CuRh<sub>2</sub>O<sub>4</sub> (space group Fd-3m) | LDA+U | mean density of states in a window of roughly ±0.4 eV centred on E<sub>F</sub> 0.653 states/eV per atom | spin polarization near E<sub>F</sub> -16.77 % | largest atomic spin magnetic moment 0.123 Bohr magnetons; vs measured: CuRh2O4 (I41/amd): ordered moment 0.56 μB (for Cu, reduced by quantum fluctuations, at 4 K, by neutron diffraction, on a powder)
WMo3N4 (space group P3m1), P3m1 order with 6% unlike pairs | LDA | mean density of states in a window of roughly ±0.4 eV centred on E<sub>F</sub> 0.385 states/eV per atom | energy difference ΔE with respect to the P-6m2 ordered configuration -17.39 meV atom⁻¹
Cd<sub>3</sub>Be<sub>3</sub>S<sub>5</sub>Te (space group P3m1) | PBEsol | mean density of states in a window of roughly ±0.4 eV centred on E<sub>F</sub> 0.075 states/eV per atom
NaSb<sub>3</sub>O<sub>9</sub> (space group P6/mmm), ε<sub>biax</sub> = -1% in the (0001) plane | PBE (remark: doubtful) | mean density of states in a window of roughly ±0.4 eV centred on E<sub>F</sub> 0.513 states/eV per atom
Ta<sub>3</sub>VS<sub>10</sub> (space group P4mm), pressure: 4 GPa | revPBE | mean density of states in a window of roughly ±0.4 eV centred on E<sub>F</sub> 0.476 states/eV per atom | spin polarization near E<sub>F</sub> 8.89 %
Cr<sub>5</sub>Te<sub>8</sub> (space group P-3m1), pressure: 0.5 GPa | PBE | mean density of states in a window of roughly ±0.4 eV centred on E<sub>F</sub> 0.438 states/eV per atom | spin polarization near E<sub>F</sub> 64.61 % | largest atomic spin magnetic moment 3.054 Bohr magnetons
Au<sub>2</sub>CuInSn<sub>4</sub> (space group Pmn2<sub>1</sub>), pressure: 0.5 GPa | PBEsol+SOC | mean density of states in a window of roughly ±0.4 eV centred on E<sub>F</sub> 0.399 states/eV per atom
SiFe<sub>2</sub>Al (space group Fm-3m) | LDA (remark: doubtful) | mean density of states in a window of roughly ±0.4 eV centred on E<sub>F</sub> 0.643 states/eV per atom
orthorhombic La-123 | WC | mean density of states in a window of roughly ±0.4 eV centred on E<sub>F</sub> 0.494 states/eV per atom
Nb<sub>2</sub>TiWO<sub>8</sub> (space group Cm), +1.5% strain along [001], no Poisson relaxation | r2SCAN | mean density of states in a window of roughly ±0.4 eV centred on E<sub>F</sub> 0.335 states/eV per atom | uniaxial normal stress (compression negative) -3.539 GPa
Hf2ZrVO8 (space group C2/m) | PBEsol (remark: doubtful) | mean density of states in a window of roughly ±0.4 eV centred on E<sub>F</sub> 0.211 states/eV per atom | spin polarization near E<sub>F</sub> 99.90 %
CrTiHfN<sub>3</sub> (space group P3m1) | PBEsol | mean density of states in a window of roughly ±0.4 eV centred on E<sub>F</sub> 0.339 states/eV per atom | largest atomic spin magnetic moment 2.058 Bohr magnetons